Simulation summary

compound; space group; method; critical temperature within the anisotropic Migdal–Eliashberg formalism [K]; lab value
BaPd3Tl2; P6mm, No. 183; anisotropic Eliashberg theory in PBEsol; 0.0; -
NaLi4; R-3m, No. 166; anisotropic Eliashberg theory in PBEsol; 0.0; -
LiCoTaSe4; R3m, No. 160; anisotropic Eliashberg theory in PBEsol; 8.4; -
MgHg3; Pm-3m, No. 221; anisotropic Eliashberg theory in PBEsol; 2.3; -
LuScAl2; Fm-3m, No. 225; anisotropic Eliashberg theory in PBEsol; 0.0; -
TiNbC2; P6_3/mmc, No. 194; anisotropic Eliashberg theory in PBEsol; 20.3; -
Li2PtAl; F-43m, No. 216; anisotropic Eliashberg theory in PBEsol; 0.1; -
LaIr3B2; P6/mmm, No. 191; anisotropic Eliashberg theory in PBEsol; 4.3; superconducting temperature 1.65 K (CaCu5 type (hP6))
ZrBeB; P63/mmc; anisotropic Eliashberg theory in PBEsol; 1.0; -
ScS; P6_3/mmc, No. 194; anisotropic Eliashberg theory in PBEsol; 0.2; ScS (Fm-3m): superconducting temperature 4.8 K (by specific heat, on a polycrystal)
Ti5Al2C2N; R-3m, No. 166; anisotropic Eliashberg theory in PBEsol; 0.0; -
CuAlSi; F-43m, No. 216; anisotropic Eliashberg theory in PBEsol; 0.0; -
Th2Tl; I4/mcm, No. 140; anisotropic Eliashberg theory in PBEsol; 0.5; -
LiRu2B2; P4/mbm, No. 127; anisotropic Eliashberg theory in PBEsol; 2.4; -
WOsBe; Ima2, No. 46; anisotropic Eliashberg theory in PBEsol; 2.1; -
LaPt2B2C; I4/mmm, No. 139; anisotropic Eliashberg theory in PBEsol; 7.1; superconducting temperature 10 K (LuNi2B2C type)
CaIr2SiP; I4mm, No. 107; anisotropic Eliashberg theory in PBEsol; 0.0; -
ThBC; C2/m; anisotropic Eliashberg theory in PBEsol; 4.5; -
SrRh6As4; P-6m2; anisotropic Eliashberg theory in PBEsol; 0.4; -
Ca2GaSi3; P3m1, No. 156; anisotropic Eliashberg theory in PBEsol; 7.8; -
Sr2C6P; P-3m1, No. 164; anisotropic Eliashberg theory in PBEsol; 0.0; -
LaPtSi; P6_3/mmc, No. 194; anisotropic Eliashberg theory in PBEsol; 8.9; LaPtSi (tI12, I41md): superconducting temperature 3.48 K
Li2SnGe; P4/mmm, No. 123; anisotropic Eliashberg theory in PBEsol; 2.4; -
NaIr2Si2; I4/mmm, No. 139; anisotropic Eliashberg theory in PBEsol; 0.5; -